Simulation summary

compound & symmetry & case & method & remark & calculated VBM–CBM gap [eV] & lab value \\
\hline
K2CaH3F & Immm & - & AK13 & - & 6.17 & - \\
CS₂Sc₄Se & P2/m, monoclinic & - & DFT-r2SCAN & - & 0.00 & - \\
CuMgPtTi & F4̄3m, cubic & - & HISS & - & 0.00 & - \\
Ca₆S₅Se & C2/m, monoclinic & -3% uniaxial strain along [100] & evGW0@r2SCAN & - & 4.24 & - \\
Hf2Pt3 & I4/mmm & - & DFT-HSE06 & - & 0.00 & - \\
Cl₆Pb₂Sn & R3̄m, rhombohedral & on the lattice of Pb2SnBr6 & rVV10 & doubtful: a control may not isolate what it is meant to, or may not be quite as described & 2.18 & - \\
ordered LuTa₀.₅Nb₀.₅Se₄ & C2, monoclinic & - & r2SCAN+SOC & doubtful: the gap is so narrow that the bands may be crossed or inverted & 0.10 & - \\
Cl₃CsK₂ & P3̄m1, trigonal & - & DD-RSH-CAM & - & 8.66 & - \\
ordered Cd₀.₂Zn₀.₈Se₀.₂Te₀.₈ & R3m, rhombohedral & +1.2% biaxial strain in the (10-10) plane & DFT-PBEsol & - & 0.23 & - \\
GeMgO₆Sc₂ & P3̄m1, trigonal & - & DFT-PBEsol & - & 0.00 & - \\
Hf₃O₈Sn & I4̄2m, tetragonal & - & GAM & - & 3.68 & - \\
CdInPt₂ & Pmm2, orthorhombic & - & HISS & - & 0.00 & - \\
CoN₂Ti₄Zn & Amm2, orthorhombic & +1.2% biaxial strain in the (010) plane & HISS & - & 0.00 & - \\
La5LuBi2O6 & Cm & - & DFT-PBEsol & - & 0.30 & - \\
4H-tin(IV) sulfide & - & - & SCAN+rVV10 & - & 1.56 & band gap = 2.22 eV (4-layer polytype, optical absorption) \\
BaCaLaNbO₆ & Cm, monoclinic & - & DD-RSH-CAM & - & 6.15 & - \\
ordered GaSb₀.₅P₀.₅ & I4̄2d, tetragonal & - & GW (G₀W₀@PBEsol) & - & 1.53 & - \\
ordered Mg₀.₆Zn₀.₄S₀.₆Se₀.₄ & R3m, rhombohedral & -0.75% uniaxial strain along [1-100] & DFT-HSE06 & - & 3.14 & - \\
Rh₆TaV & P4/mmm, tetragonal & - & DFT-HSE06 & - & 0.00 & - \\
BeRbSb & P6̄m2, hexagonal & - & PBEsol+D3(BJ) & - & 0.73 & - \\
ordered Mg₀.₂₅Cd₀.₂₅Hg₀.₅Se & I4̄2m, tetragonal & +1.6% uniaxial strain along [100], other dimensions held & DFT-r2SCAN & - & 0.59 & - \\
Lu2PtAl3 & R-3m & - & DFT-PBEsol & - & 0.00 & - \\
NaTl2TaO4 & Cm & - & DFT (LDA) & - & 2.82 & - \\
Ge₂NbTi & P2/m, monoclinic & on the lattice of HfTiGe2 & DFT-HSE06 & - & 0.00 & - \\
ilmenite-type ZnGeO3 & R-3 & - & DD-RSH-CAM & - & 6.05 & - \\
Al₃Zn & C2/m, monoclinic & - & DFT-HSE06 & - & 0.00 & - \\
ordered TlAuSe₁.₅S₀.₅ & Amm2, orthorhombic & +2.4% uniaxial strain along [010] & DFT-HSE06 & doubtful & 0.42 & - \\
Sr2NiCuAs2 & P-6m2 & - & r2SCAN+rVV10 & - & 0.00 & - \\
Hf₃Mo₂Pd & P4/mmm, tetragonal & on the lattice of Nb3Mo2Pd & r2SCAN-L & - & 0.00 & - \\
Cs2KInBr4 & P2/m & - & DFT (LDA) & - & 2.58 & - \\
AlCuSTe & Cc, monoclinic & +3% biaxial strain in the (001) plane & evGW@r2SCAN & - & 2.12 & - \\
W & Pm-3n & +0.75% biaxial strain in the (001) plane & DFT-HSE06 & - & 0.00 & unstrained W (β, Pm-3n): band gap = 0 eV (a metal, no gap) \\